First-principles data

Bi₂O₂Se (bismuth oxyselenide) (space group I4/mmm, no. 139)
functional: SevenNet-l3i5 (machine-learned potential)
V/N: 19.1 Å3/atom
experiment: volume 18.49 Å³/atom (diffraction)

CuPt-ordered GaInSb₂, (11-20) surface, 4.5 Å thick film
functional: DFT (PBEsol)
E_vac − E_CBM: 3.84 eV